Simulation summary

- NaBaHgBi [F-43m, #216], +1.5% equibiaxial strain in (111), other strain components zero: SCAN0 computed lowest direct bandgap 1.728 eV
- Ca3In2O6 [I4/mmm, #139], at p = 3 GPa: DFT-PBEsol computed lowest direct bandgap 1.973 eV
- AlVO4 [I4_1/amd, #141], fixed ScVO4 cell: N12-SX computed lowest direct bandgap 4.183 eV, median optical excitation energy 7.638 eV
- NaSeO2F [P21/m]: PBEsol0 computed lowest direct bandgap 6.353 eV
- Ca3ScNSb2 [Immm, #71], +1% uniaxial deformation along [010], cell otherwise fixed: DFT-HSE06 computed lowest direct bandgap 0.755 eV, E(ε) − E(0) 0.767 meV/atom, σ_uniaxial (tensile > 0) 1.323 GPa
- C4H4As8 [P2_1/c, #14]: optB88-vdW computed lowest direct bandgap 0.689 eV
- HfSSe [P2]: SOGGA computed lowest direct bandgap 1.894 eV
- Nb2O5 [P-1, #2], at p = 12 GPa: QSGW computed lowest direct bandgap 4.375 eV [measured: Nb2O5 (orthorhombic, Pbam) at ambient pressure: band gap 3.5 eV]
- InGaAl3P5 [R3m, #160], +3.6% equibiaxial strain in (0001), other strain components zero: DFT (LDA) computed lowest direct bandgap 0.875 eV
- AsS [C2/c, #15], at p = 1.5 GPa: r2SCAN0 computed lowest direct bandgap 2.855 eV
- LaLuO3 [P3m1], -1.5% uniaxial strain along [11-20]: HSE06@PBE computed lowest direct bandgap 6.270 eV [measured: LaLuO3 (Pnma): optical gap 5.6 eV (at an unstated temperature, on a single crystal)]
- BiSeBr [P2_1/m, #11]: HSE06+D3 computed lowest direct bandgap 2.308 eV [measured: BiSeBr (Pnma): smallest direct gap 1.54 eV (film, room-temperature photoluminescence peak)]
- MoCl6 [P-31m, #162]: GW (G0W0 from HSE06) computed lowest direct bandgap 2.489 eV
- BeMg3Te4 [P-4m2]: DFT-HSE06 computed lowest direct bandgap 3.167 eV
- Cs3K2AgSb2 [R-3m, #166]: evGW0@PBEsol computed lowest direct bandgap 2.159 eV
- C6HF5O [Cc]: HSE06+D3(BJ) computed lowest direct bandgap 4.351 eV